{"formula": "Mg2Cd3S3Se2", "sg": "R3m", "xc": "PET-MAD-S 1.6+D3(BJ) (machine-learned potential)", "remark": "without LO-TO splitting", "highest Γ-point phonon frequency [cm-1]": 375}
{"formula": "Bi2PoSe2", "sg": "R3m", "case": "isolated sheet, 1-layer slab", "xc": "rVV10", "remark": "doubtful", "electron affinity (EA) [eV]": 5.32}
{"formula": "Ni6Zn2Ge", "sg": "P-62m", "case": "neutral O interstitial, 27-atom cell, from the pure elements", "xc": "HSE06", "remark": "doubtful: it includes the strain energy of another functional's geometry", "formation enthalpy [eV]": 0.40}
{"formula": "lanthanum scandium palladium antimonide La2ScPd4Sb3", "sg": "P-4m2", "case": "Ag dopant on a Pd site (site 2 of 3), Ag doping level: 6.25%", "xc": "GGA-PBEsol", "density of electronic states g(E) within roughly 0.4 eV on either side of the Fermi level [states/eV per atom]": 0.512}
{"formula": "intermetallic TiTa2Mo3", "sg": "P4/mmm", "xc": "EAM (force field)", "bulk modulus [GPa]": 205}
{"formula": "CaPd2SiP", "sg": "I4mm", "case": "(100) face, slab thickness = 8.2 Å", "xc": "r²SCAN", "workfunction [eV]": 4.10}
{"formula": "scandium indium gallium nitride ScIn3GaN5", "sg": "Imm2", "xc": "r2SCAN+D3(BJ)-ATM", "me* [m₀]": 0.13}
{"formula": "alpha-cristobalite silica", "case": "Au dopant on a Si site, Au doping level: 12.5%", "xc": "r²SCAN", "mean dopant-site bond length (CN = 4) [Å]": 1.943, "ΔV_atom/V_atom [%]": 2.382}
{"formula": "intermetallic ScHfZn2", "sg": "Fm-3m", "xc": "GGA-PBEsol", "C44 [GPa]": 81.43, "isotropic Poisson ratio (VRH)": 0.296, "longitudinal wave speed cL in a polycrystal [km/s]": 4.497, "transverse acoustic velocity vT in polycrystalline form [km/s]": 2.419, "Debye temperature (elastic) [K]": 309.3}
{"formula": "lanthanum zirconium nickel nitride LaZr2NiN4", "sg": "Cmcm", "case": "Co dopant on a Ni site, 1/4 substitution", "xc": "GGA-PBEsol", "density of electronic states g(E) within roughly 0.4 eV on either side of the Fermi level [states/eV per atom]": 0.382, "degree of spin polarisation around EF [%]": -2.59, "net spin magnetization integrated over the cell [μ_B]": 1.175, "maximum local spin moment [μ_B]": 0.938}
{"formula": "GeC (germanium carbide)", "sg": "P42/mnm", "xc": "N12", "Debye temperature (elastic) [K]": 679.3}
{"formula": "TbHO2", "sg": "P21/m", "xc": "HSE06", "maximum local spin moment [μ_B]": 5.907, "measured": "ordered moment = 8.02 μB (for Tb, 4.2 K, neutron powder diffraction)"}
{"formula": "zinc hafnium nitride ZnHfN2", "sg": "P3m1", "case": "(11-20) face, slab thickness = 6.5 Å", "xc": "vdW-DF2", "ionization energy [eV]": 4.48}
{"formula": "intermetallic BaNi4Ga6", "sg": "P-6m2", "case": "neutral Ni-site vacancy (8-fold site), calculated in a cell of 33 atoms", "xc": "r²SCAN", "density of electronic states g(E) within roughly 0.4 eV on either side of the Fermi level [states/eV per atom]": 0.426}
{"formula": "rubidium manganese copper telluride Rb2MnCu2Te4", "sg": "C2/m", "case": "(001) face, slab thickness = 9.6 Å", "xc": "HSE06", "computed E_gap [eV]": 0.00}
{"formula": "intermetallic Pd6CuGa", "sg": "P4/mmm", "case": "neutral Ga on the Cu site, calculated in a cell of 32 atoms", "xc": "HSE06", "density of electronic states g(E) within roughly 0.4 eV on either side of the Fermi level [states/eV per atom]": 0.636}
{"formula": "ZrTiO4", "sg": "P-421m", "case": "(100) surface, 7.1 Å film", "xc": "GGA-PBEsol", "mean nearest-neighbour (NN) spacing [Å]": 1.910, "extent of the slab's atomic coordinates along the surface normal [Å]": 6.718, "shortest interatomic contact [Å]": 1.812}
{"formula": "lanthanum copper germanide LaCu3Ge2", "sg": "P63/mmc", "case": "(10-10) face, slab thickness = 7.1 Å", "xc": "LDA", "density of electronic states g(E) within roughly 0.2 eV on either side of the Fermi level [states/eV per atom]": 0.585}
{"formula": "LiZnPO4 (lithium zinc phosphate)", "sg": "I-4", "xc": "r²SCAN", "mean atomic volume [Å³/atom]": 11.8, "measured": "LiZnPO4 (Cc): volume = 11.97 Å³/atom (diffraction)"}
{"formula": "lanthanum nickel ruthenium germanide LaNiRuGe2", "sg": "I-4m2", "case": "(100) face, slab thickness = 6.1 Å", "xc": "r²SCAN", "density of electronic states g(E) within roughly 0.2 eV on either side of the Fermi level [states/eV per atom]": 0.470}
{"formula": "KMgSbBr4Cl2", "sg": "C2", "xc": "OFR2", "mean atomic volume [Å³/atom]": 31.4}
{"formula": "magnesium tantalum nitride MgTaN2", "sg": "I41/amd", "case": "O dopant on a N site, 1/16 substitution", "xc": "GGA-PBEsol", "energy of substitution [eV]": -2.08}
{"formula": "intermetallic Sr2Ag2In", "case": "(101) thin film, ca. 9 Å thick, in the ordered crystal's own setting, outermost Sr sites occupied by Ca", "xc": "r²SCAN", "workfunction [eV]": 2.92}
{"formula": "intermetallic Pd2Au5Ag2", "sg": "C2/m", "case": "(001) face, slab thickness = 8.1 Å", "xc": "rev-vdW-DF2", "remark": "doubtful: it includes the strain energy of another functional's geometry", "surface energy γ [J m⁻²]": 1.38}